Calculated properties

r2SCAN gives AlSiCN in R3m a cell volume per atom of 10 A^3/atom.

r2SCAN predicts that AgHg(CO₃)F in P1 has an optical dielectric constant calculated with r2SCAN of 3.81.

r2SCAN gives SrSnN2 in R-3m a m*_DOS,e of 0.17 m_e, a m*_e along the lightest axis of 0.17 m_e, an electron effective mass in the heaviest direction of 0.18 m_e, a splitting between the lowest and next conduction bands at the conduction band minimum of 2.57 eV, a valence-band DOS effective mass of 1.47 m_e and a minimum eigenvalue of the hole effective-mass tensor of 0.37 m_e.

Boltzmann equation in PET-MAD, on a structure that the potential relaxed and DFT didn't gives La₃AgSiSe₇ in P6₃ (temperature: 300) an off-diagonal fraction κ_OD/κ_L at 300 K (phonon Boltzmann transport, MLFF) of 16 %, a Γ_4ph/Γ_total of heat-carrying modes (300 K, BTE, ML potential) of 10 % and a phonon MFP at 50% of cumulative κ_L at 300 K from the Boltzmann transport equation with an MLIP of 17.1 nm.

r2SCAN+U predicts that KNaNiF₆ in F-43m has a mass density of 3.29 g/cc and a ΔE vs. competing phases of 30 meV/atom.

r2SCAN gives VFeP in Pnma a cell volume per atom of 11 A^3/atom.

phonons alone in PBEsol, at 300 K predicts that Y3PbN in Pm-3m has an electronic mean free path ℓ at T = 300 K of 4.2 nm.

r2SCAN gives Rb₂TaO₃(OH) in Cm a heat of formation of -2.3 eV per atom.

r2SCAN+rVV10 gives Fr₂NaInI₆ in Fm-3m a calculated electronic band gap of 1.1 eV.

r2SCAN gives Li₂HPO₄ in Pnma a magnetic moment of 0.0 Bohr magnetons per atom.

HSE06 predicts that HgSO₄ in Pmn2₁ has a low-frequency dielectric constant of 14.

PBE gives YRhBi in F-43m a heat of formation of -0.7 eV per atom.

r2SCAN gives LiAlF₄ in P4/mmm a magnetic moment of 0.0 Bohr magnetons per atom.

r2SCAN predicts that Cd₂PI in Pmc2₁ has a smallest direct gap of the r2SCAN band structure underlying the model of 1.78 eV.

r2SCAN+rVV10 predicts that Pb₃I₂Br₄ in P-3m1 has a mass density of 5.88 g/cc, a ΔE vs. competing phases of 28 meV/atom and an energy of cohesion of 2.94 eV per atom.

PBEsol, from the optical spectrum gives Y2C in R-3m (wavelength: 633, thickness: 10) a free-carrier plasma energy of 2.68 eV.

HSE06 predicts that RaGaGeH in P3m1 has a calculated direct gap E_g^dir of 0.62 eV.

r2SCAN+rVV10 gives Sb₂O₃ in Cc a mass density of 5.95 g/cc, a ΔE vs. competing phases of 19 meV/atom and an energy of cohesion of 4.26 eV per atom. In the lab, Sb2O3 (phase not stated) shows a density of 5.67 g/cm³ (printed as specific gravity) and a cohesive energy of 4.14 eV per atom (heats of formation).

r2SCAN gives Li₂CdTl in Fm-3m a heat of formation of -0.3 eV per atom.

HSE06 with spin-orbit coupling gives Tl₂Sn₂Te₃ in R-3m a SOC-included electronic gap at the HSE06 level of 0.00 eV, an E_inv (HSE06, negative for inverted bands) of 0.02 eV and a HSE06 topological band gap of 0.00 eV.

r2SCAN gives BaCaZr₂O₆ in P4₂mc a magnetic moment of 0.0 Bohr magnetons per atom.

r2SCAN predicts that TaNbSe₂Cl₂ in Pmn2₁ has a cell volume per atom of 22 A^3/atom.

r2SCAN predicts that BaTiCuAs2 in I-4m2 has a cell volume per atom of 23 A^3/atom.

r2SCAN predicts that La2O(CN2)2 in C2/c has a mass density of 4.96 g/cc, a ΔE vs. competing phases of -2 meV/atom and an energy of cohesion of 6.48 eV per atom.

r2SCAN gives LiBF₄ in I-4 (remark: without LO-TO splitting) a highest optical phonon frequency at Γ of 1049 1/cm.

r2SCAN, averaged at 300 K predicts that KMnP in P4/nmm has a direction-averaged hole mass of 0.86 m_e.

PBE gives Ti4ReGa3 in I4/mcm a magnetic moment of 0.2 Bohr magnetons per atom.

PBEsol gives Sc₄SnN₃ in P3m1 an electrical resistivity at 300 K of 16 uOhm cm.

PET-OMAD, harmonic, on a structure that the potential relaxed and DFT didn't gives Ba₃SnO in P6₃/mmc (element: Ba) a wavenumber of the lowest-lying q = 0 optical phonon computed with an ML potential (negative for an unstable mode) of -26 1/cm, an ω_max(Γ) (MLIP, no LO-TO splitting) of 337 1/cm, a MLIP-predicted frequency of the softest cell-doubling mode (negative for an unstable mode) of 15 1/cm, an imaginary soft-mode frequency from an ML potential (most negative value, 0 if none) of -26 1/cm and a phonon ω_max (MLIP) of 340 1/cm.

r2SCAN predicts that fcc Cu has a calculated electronic band gap of 0.0 eV. Measurements on it find a band gap of 0 eV (a metal, no gap).

r2SCAN+rVV10 predicts that HgZnPo₂ in I-42d has a mass density of 8.28 g/cc, a ΔE vs. competing phases of 15 meV/atom, an energy of cohesion of 1.97 eV per atom and a total density of states (TDOS) at E_F of 0.01 per eV per atom.

HSE06 predicts that GeClF in P2₁/c has a calculated electronic band gap of 4.7 eV.